Computed values

NaBiW2O8 [I-4]
functional: DFT (r2SCAN)
mean atomic volume: 13.2 Å³ per atom

Sc6RuSe2 [#189]
functional: DFT-PBEsol
mean atomic volume: 19.3 Å³ per atom

Ag2SiS3 [#44]
functional: r2SCAN+rVV10
mean atomic volume: 20.7 Å³ per atom

AgGe2SbTe4 [#166]
functional: DFT (r2SCAN)
mean atomic volume: 27.8 Å³ per atom

BiMgCdAlTe2 [#156]
functional: r2SCAN+rVV10
mean atomic volume: 33.2 Å³ per atom

Ti4V4Fe15Si9 [F-43m]
functional: DFT (r2SCAN)
mean atomic volume: 11.4 Å³ per atom

NaPd3Hg5 [#129]
functional: DFT (r2SCAN)
mean atomic volume: 20.2 Å³ per atom

ordered Hg0.5Zn0.5Se [#33]
functional: HSE06+D3
mean atomic volume: 24.9 Å³ per atom

Li2Te [#194]
functional: r2SCAN+rVV10
mean atomic volume: 22.8 Å³ per atom
experimental value: Li2Te (Fm-3m): volume 22.93 Å³/atom (diffraction)

V2CO [#166]
functional: DFT (r2SCAN)
mean atomic volume: 9.3 Å³ per atom

Cu3NiO4 [#12]
functional: r2SCAN+U
mean atomic volume: 10.6 Å³ per atom

TaNbSiTe4 [#14]
functional: r2SCAN+rVV10
mean atomic volume: 26.0 Å³ per atom